Calculated properties

r2SCAN meta-GGA gives Cu2BeSiTe4 (P-42m) a formation energy from the elements of -0.18 eV per atom. DFT (PBE) predicts that Ca1 O3 Sn1 (Pnma) has an atomic volume of 12.8 Å^3/atom. In experiments on it, the volume is 12.42 Å³/atom (diffraction).